Computed values

formula & symmetry & case & theory & remark & highest-frequency Γ mode without LO–TO splitting [cm-1] & experimental value \\
\hline
Al2PAs & R3m, #160 & biaxially strained by -2.4% in the (0001) plane & DFT-PBEsol & without LO-TO splitting & 434 & - \\
cubic BaSnO3 & - & - & DFT-PBEsol & without LO-TO splitting & 617 & highest zone-centre phonon 723 cm⁻¹ (cubic perovskite, single crystal, LO3 mode, flux-grown, far-IR spectroscopy) \\
MgZn3S4 & P3m1, #156 & - & r2SCAN+D3(BJ)-ATM & without LO-TO splitting & 399 & - \\
Sr2ScTaO6 & C2/c, #15 & +1.5% (001) biaxial strain, out-of-plane dimension fixed & DFT-PBEsol & without LO-TO splitting & 798 & - \\
FeB-type TiSi & - & - & DFT-r2SCAN & without LO-TO splitting & 464 & - \\
InAlBN3 & P3m1, #156 & - & PET-OMat-S (machine-learned potential) & without LO-TO splitting & 1191 & - \\
In2GaSb2As & Imm2, #44 & - & MACE-MPA-0 (machine-learned potential) & without LO-TO splitting & 204 & - \\
Pd3Ni3Cd2N2 & P4mm & - & MACE-MPA-0 (machine-learned potential) & doubtful: it relaxed to a cell whose proportions differ from the given one's by over 8%; without LO-TO splitting & 580 & - \\
HfZrSi2O8 & I-4m2, #119 & biaxially strained by -3% in the (001) plane & MACE-MPA-0 (machine-learned potential) & without LO-TO splitting & 1008 & unstrained HfZrSi2O8 (alloy, I41/amd): highest zone-centre phonon 1014 cm⁻¹ (Raman spectroscopy) \\
NiCu2 & Fm-3m, #225 & - & DFT (LDA) & doubtful: differences from other cells or methods may come from unequal k-meshes, smearings or other settings; without LO-TO splitting & 287 & - \\
BiSbSe3 & - & 2D form & DFT-PBEsol & without LO-TO splitting & 201 & - \\
Zr3Te2S & R32, #155 & - & DFT (LDA) & without LO-TO splitting & 265 & - \\
3R-GaSe & - & - & PBE+D3(BJ) & without LO-TO splitting & 309 & highest zone-centre phonon 307.4 cm⁻¹ (γ, single crystal, 298 K, A1 mode, Raman scattering) \\
LiGaO2 & P4/mmm, #123 & - & PBE+D3 & doubtful; without LO-TO splitting & 697 & - \\
Au4In & P-6m2, #187 & - & DFT-PBEsol & without LO-TO splitting & 156 & - \\
Ca3BaO & Pm-3m & - & revPBE+D3(BJ) & without LO-TO splitting & 218 & - \\
Mg2ZrTiO6 & P4/mmm, #123 & - & DFT-PBEsol & without LO-TO splitting & 894 & - \\
PbZnS2 & P3m1, #156 & in the unit cell of HgZnS2 & DFT-PBE & without LO-TO splitting & 367 & - \\
rock-salt NbC & Fm-3m & - & DFT-PBE & without LO-TO splitting & 518 & zone-centre TO phonon 567 cm⁻¹ (zone-centre optical mode, TO and LO not distinguished) \\
Pb2ZrRuO6 & P4/mmm, #123 & - & SevenNet-0 (machine-learned potential) & without LO-TO splitting & 636 & - \\
TaWMo2S8 & P3m1, #156 & - & GFN1-xTB (tight binding) & doubtful: it relaxed to a cell whose proportions differ from the given one's by over 8%; without LO-TO splitting & 441 & - \\
Rh2S3 & R-3c, #167 & - & MACE-MPA-0 (machine-learned potential) & without LO-TO splitting & 305 & - \\
Ga5PAs4 & R3m, #160 & - & PET-MAD-S 1.6 (machine-learned potential) & without LO-TO splitting & 356 & - \\
Rh2Pt & R32, #155 & - & MACE-MPA-0 (machine-learned potential) & without LO-TO splitting & 195 & - \\